formula & symmetry & case & theory & average volume per atom [A^3/atom] & measured \\
\hline
TiZrCaPbO$_{6}$ & F-43m & - & PBEsol & 13 & - \\
Sr$_{2}$NiBi$_{2}$O$_{6}$ (strontium nickel bismuth oxide) & Cmce & - & PBE+U & 17 & - \\
Mg2SnSiN4 & I-4 & - & SevenNet-l3i5 (machine-learned potential) & 13 & - \\
ScCrO$_{3}$ (scandium chromium oxide) & R3c & - & MACE-MPA-0 (machine-learned potential) & 11 & - \\
In$_{3}$PAs$_{2}$ & Imm2 & - & GFN1-xTB (tight binding) & 28 & - \\
MgZn$_{2}$O$_{3}$ (magnesium zinc oxide) & P3m1 & ε$_{biax}$ = +0.75% in the (0001) plane & rigid-ion Morse (force field) & 12 & - \\
14H-SiC & - & ε$_{biax}$ = -3% in the (10-10) plane & GFN1-xTB (tight binding) & 11 & unstrained SiC (P3m1): volume 10.35 Å³/atom (diffraction) \\
Mg$_{3}$PAs & Pmm2 & ε$_{biax}$ = +3% in the (010) plane & SevenNet-l3i5 (machine-learned potential) & 24 & - \\